Calculations on tetragonal ZrIr2Co (P4/mmm, No. 123) with HISS+SOC yield a lowest ω_opt(Γ) (< 0 if imaginary) of 141.8 cm⁻¹. With hybrid DFT (HSE06), we obtain for Hf3Zr3Ta2N2 (Fmmm) (on the lattice of Zr3Ti3Ta2N2) a calculated E_gap of 0.0 eV. With DSH, we obtain for orthorhombic Na2FeC5N6H4O3 (Pnnm, No. 58) (-3% biaxial strain in the (001) plane) a calculated min. direct gap of 6.024 eV. Measurements on unstrained Na2FeC5N6H4O3 (Pnnm) find an optical gap of 2.45 eV (single crystal, along a, 100 K, polarized absorption). Calculations on monoclinic FePt2Pd6 (C2/m, No. 12) (+1.5% shear strain between [001] and [010]) with hybrid DFT (HSE06) yield an electronic density of states near the Fermi level (within about 0.2 eV) of 0.483 states/eV per atom, a spin polarization around the Fermi energy of -49.97 % and a maximum local spin moment of 3.827 μB. With DFT (r2SCAN), we obtain for Ti4MnMoNi2 (P4/mmm) an E_form of -0.3 eV per atom. Calculations on hexagonal C3Si3N8 (P-6, No. 174) with DFT-PBEsol yield a polycrystalline transverse sound velocity of 6.944 km s⁻¹ and a Debye temperature from elastic constants of 1140 K. Calculations on orthorhombic indium vanadate (Cmcm, No. 63) with hybrid DFT (HSE06) yield an average electron effective mass of 2.17 m₀. With DFT-PBEsol, we obtain for tetragonal BaCu2FeS4 (I-42m, No. 121) a magnetization M of 0.5 μ_B/atom. Calculations on monoclinic Pd8AgAu (P2/m, No. 10) with PET-OMat-S (machine-learned potential) yield a VRH shear modulus G of 40.02 GPa, a VRH Young's modulus of 110.2 GPa, a ν (Hill average) of 0.377, an aggregate compressional wave velocity VP of 4.084 km s⁻¹, a polycrystalline transverse sound velocity of 1.814 km s⁻¹ and a Debye temperature from elastic constants of 242.9 K. Calculations on monoclinic BaAg2TiSSe3 (Cm, No. 8) with DFT (r2SCAN) yield a strong-absorption onset (α = 10 μm⁻¹) of 1.628 eV, a reflectivity at 589 nm of 27.58 %, a refractive index at 589 nm of 2.914, an imaginary part of the refractive index at 589 nm of 0.881, a refractive index at 193 nm of 1.900 and an imaginary part of the refractive index at 193 nm of 1.433. Calculations on monoclinic C8H18As2O4 (C2/m, No. 12) (at 4 GPa) with r²SCAN+D4 yield an average electron effective mass of 2.70 m₀. Calculations on orthorhombic ordered MgS0.25Se0.5Te0.25 (Pmm2, No. 25) (at 2 GPa) with PBEsol+D3(BJ) yield a calculated E_gap of 1.9 eV.